Computed values

r2SCAN gives Cs2 H6 O6 Si1 (R-3) a mean atomic volume of 12.5 Å³/atom.

r2SCAN predicts that Ag1 La8 Mg2 (C2/m) has a mean atomic volume of 33.6 Å³/atom.

r2SCAN gives Na8As2S (C2/m) a mean atomic volume of 23.7 Å³/atom.

r2SCAN+rVV10 gives As1 La6 P2 Te3 (C2/m) a mean atomic volume of 30.8 Å³/atom.

r2SCAN+rVV10 gives Au2 In1 Te3 (Cc) a mean atomic volume of 31.5 Å³/atom.

r2SCAN gives ordered Hf0.5Zr0.5Pd3 (P63/mmc) a mean atomic volume of 15.9 Å³/atom.

r2SCAN gives Au2 Ca3 Mg2 P4 (P-3m1) a mean atomic volume of 21.2 Å³/atom.

r2SCAN predicts that Bi1 Pd2 Ti1 (P4/mmm) has a mean atomic volume of 18.4 Å³/atom.

r2SCAN predicts that Au1 Ga2 La1 Pt1 (P4/nmm) has a mean atomic volume of 20.2 Å³/atom.

r2SCAN+rVV10 gives Pu1 Se3 Tl2 (C2/m) a mean atomic volume of 29.8 Å³/atom.

When Gd2 O6 Te1 (P212121) is measured, the volume is 13.61 Å³/atom (diffraction). r2SCAN predicts that Gd2 O6 Te1 (P212121) has a mean atomic volume of 13.7 Å³/atom.

r2SCAN gives Ga6 Rh5 Ru1 (Immm) a mean atomic volume of 13.5 Å³/atom.

r2SCAN gives Fe2 Ga1 Pt8 (C2/m) a mean atomic volume of 14.8 Å³/atom.

r2SCAN+rVV10 predicts that Cs3 Pa1 Se6 Y2 (C2/m) has a mean atomic volume of 32.2 Å³/atom.

r2SCAN predicts that Ag5 Bi1 Sc6 (Immm) has a mean atomic volume of 20.8 Å³/atom.

r2SCAN gives Ag2 Cu1 Zn4 (P1) a mean atomic volume of 14.6 Å³/atom.